DFT results

Crystal; Symmetry; System; Functional; Remark; Result; observed
ordered Sn₀.₂₅Ge₀.₇₅; P3m1, no. 156; -; vdW-DF-cx; -; density of states within about 0.4 eV of the Fermi level 0.090 states/eV per atom; -
copper zinc tin sulfide (Cu₂ZnSnS₄); I-4, no. 82; neutral antisite Zn on the Sn sublattice, 32-atom cell; GGA-PBEsol; -; "mean outward shift of the defect site's first shell of neighbours -0.109 Å; largest shift of a host atom 0.112 Å"; -
corundum-type indium sesquioxide; -; (0001) surface plane, 9.8 Å film; PBEsol+D3(BJ); -; electron affinity 5.3 eV; In2O3 (Ia-3): electron affinity 4.45 eV
CuAuSn; I4/mmm, no. 139; (001) surface plane, 19.2 Å film; GGA-PBE; doubtful; density of states within about 0.2 eV of the Fermi level 0.349 states/eV per atom; -
NaGeTaO₅; C2/c, no. 15; -; GGA-PBE; -; theoretical band gap 3.5 eV; -
SiAl₂; I4/mmm, no. 139; Zn substituting for Al, 1 in 18; GGA-PBE; -; "lattice constant a 2.901 Å; lattice constant c 11.29 Å; mean distance from the doped site to its 12 nearest neighbours 2.842 Å; change in volume per atom 1.337 %"; -
SnMoS4; P-6m2; Se substituting for S (next to 3 Mo), 1 in 16; PBE+D3(BJ); -; "lattice constant a 3.374 Å; lattice constant c 11.91 Å; mean distance from the doped site to its 3 nearest neighbours 2.573 Å; change in volume per atom 0.828 %"; -
alpha-sodium trioxovanadate(V); -; (001) surface plane, 8.3 Å film; MACE-MPA-0 (machine-learned potential); -; surface energy 0.4 J/m2; -
carbon (C); Fd-3m, no. 227; (110) surface plane, 15.1 Å film, hydrogen-capped; GGA-PBEsol; -; electron affinity 0.9 eV; -
Ge₂Si; C2/m, no. 12; (100) surface plane, 11.9 Å film, hydrogen-capped; HSE06@PBE; -; theoretical smallest direct gap 1.554 eV; -
yttrium trifluoride (YF₃); Pm-3m, no. 221; -; r²SCAN; -; volume 21 Å³/atom; YF3 (Pnma): volume 11.96 Å³/atom (diffraction)
ordered Hf₀.₅Zr₀.₅S₀.₅SeTe₀.₅; -; 2D form; r2SCAN+rVV10; -; ionization energy 5.3 eV; -